Calculated properties

formula  space group  system  method  remark  result  experimental value
GeSi2  P2/m, No. 10  neutral V_Ge defect (site 2 of 2), 48-atom supercell  r2SCAN+rVV10  -  calculated gap between filled and empty levels 0.000 eV  -
Zn2TiO4  P4_322, No. 95  As_Zn defect (6-fold site), site fraction 1/8  r2SCANh  -  calculated widest gap near the Fermi level 1.188 eV; calculated gap between filled and empty levels 1.181 eV; net spin moment of the cell 1 μB; largest spin moment on one atom 0.590 μB  undoped Zn2TiO4 (cubic inverse spinel, Fd-3m): optical gap = 3.44 eV (direct Tauc plot, phase assigned within multiphase powder, diffuse reflectance Tauc plot)
In3Ga2As3Sb2(010) surface  Imm2, No. 44  4.3 Å thick layer  DFT-r2SCAN  -  mean distance to the nearest neighbour 2.567 Å; distance between the film's outermost nuclei 3.579 Å; shortest distance between two atoms 2.390 Å  -
Al6AsSb5  Cm, No. 8  P_Sb defect (site 4 of 5), site fraction 1/30  DD-RSH-CAM  -  calculated widest gap near the Fermi level 1.589 eV; calculated gap between filled and empty levels 1.589 eV  -
ScBiSe(110) surface  P4/nmm, No. 129  5.4 Å thick layer  r2SCAN+SOC  -  work function 3.42 eV  -
YMn2Si2  I4/mmm  -  PET-OMat-S (machine-learned potential)  -  volume 15.6 Å³ per atom  -
Au2GeSb  R-3m, No. 166  neutral Ge_Sb defect, relative to the pure elements, supercell of 28 atoms  DFT-HSE06  doubtful: it includes the strain energy of another functional's geometry  formation energy 0.43 eV  -
Sc5Ru4Pt(101) surface  P4/mmm, No. 123  6.2 Å thick layer  HSEsol  doubtful  work function 3.44 eV  -
AuAg4Al(010) surface  Cmmm, No. 65  18.8 Å thick layer  DFT-r2SCAN  -  density of states within about 0.2 eV of the Fermi level 0.305 states/eV per atom  -
Ba2Pt4InSn(10-10) surface  P-3m1, No. 164  8.0 Å thick layer  DFT-r2SCAN  -  mean distance to the nearest neighbour 2.766 Å; distance between the film's outermost nuclei 6.407 Å; shortest distance between two atoms 2.619 Å  -
BaZn2AlSn  I4mm, No. 107  Ga_Al defect, site fraction 1/5  r2SCAN+SOC  -  density of states within about 0.4 eV of the Fermi level 0.323 states/eV per atom  -
VFeGa  -  (110) film, about 10 Å thick  vdW-DF2  -  density of states within about 0.2 eV of the Fermi level 0.923 states/eV per atom  -
SnGeSi5C  I-4, No. 82  -  DFT (LDA)  -  electron effective mass 0.25 electron masses  -
RbCdSbBr2Cl4  C2  -  DFT-PBEsol  -  mean electronic relative permittivity 3.382; long-wavelength refractive index (mean over directions) 1.839  -
Ca6RhPt  P-31c, No. 163  neutral V_Rh defect, relative to the pure elements, supercell of 32 atoms  DFT-PBEsol  -  formation energy 0.80 eV  -
Ir7NiSn3Ge  Cm, No. 8  -  SevenNet-l3i5 (machine-learned potential)  -  formation energy -0.05 eV per atom  -
ZrNbVGe6  P2, No. 3  -  HSE12s  -  calculated band gap 0.00 eV  -
Pd3Te2Se2  Cm, No. 8  -  vdW-DF-cx  -  calculated band gap 0.00 eV  -
In3GaAs4  P3m1, No. 156  -  r2SCAN+D4  doubtful: the gap is so narrow that the bands may be crossed or inverted  calculated smallest direct gap 0.045 eV  In3GaAs4 (alloy, F-43m): band gap = 0.57 eV (13 K, photoluminescence)
MgGaNO(100) surface  Pca2_1, No. 29  5.6 Å thick layer  DFT-HSE06  -  calculated band gap 2.91 eV  -
AuAg12Sn3  Amm2, No. 38  Zn_Sn defect (site 1 of 2), site fraction 1/6  DFT-PBEsol  -  substitution energy 0.13 eV  -
BaAg12  C2/m, No. 12  neutral Ag_i defect, 26-atom host supercell, Ba-rich regime  DFT-HSE06  doubtful: it includes the strain energy of another functional's geometry  formation energy 1.36 eV  -
Pt2Ni3  R-3m, No. 166  Pd_Pt defect, site fraction 1/14  DFT-r2SCAN  -  substitution energy 0.14 eV  -
MgY2Sc  P4/mmm, No. 123  -  DFT-r2SCAN  -  density of states within about 0.2 eV of the Fermi level 1.492 states/eV per atom; mean Fermi velocity 1.640 10⁵ m/s  -
Au3Ag5  I-4m2  (100) surface, 10.2 Å film  DFT-HSE06  -  calculated band gap 0.00 eV  -
ZrIrAs(10-10) surface  P-62m, No. 189  11.4 Å thick layer  DFT-r2SCAN  -  calculated band gap 0.00 eV  -
V2Mo5  C2/m  (001) surface, 20.4 Å film  PET-OMAD-S (machine-learned potential)  -  surface energy 3.43 J/m²  -
IrAgBi2O8  P2/m  neutral Ir-on-Bi antisite, 24-atom cell  DFT-r2SCAN  -  density of states within about 0.4 eV of the Fermi level 0.510 states/eV per atom  -
ZrMn2P2  I4/mmm  (100) surface, 3.8 Å film  DFT-r2SCAN  -  magnetic moment 0.39 μB per atom  -
IrO2  P4_2/mnm, No. 136  Re_Ir defect, site fraction 1/8  rMS-RPBEl  -  density of states within about 0.4 eV of the Fermi level 0.458 states/eV per atom; spin polarisation near the Fermi level -4.39 %; largest spin moment on one atom 0.508 μB  -
alpha-CaB2H8  Fddd, No. 70  neutral V_H defect (site 1 of 2), relative to the pure elements, supercell of 44 atoms  SevenNet-l3i5 (machine-learned potential)  -  formation energy 1.29 eV  -
Ga3Al3PAs5  Pm, No. 6  neutral Al_i defect, 24-atom supercell  DFT-r2SCAN  -  largest shift of a host atom 2.389 Å  -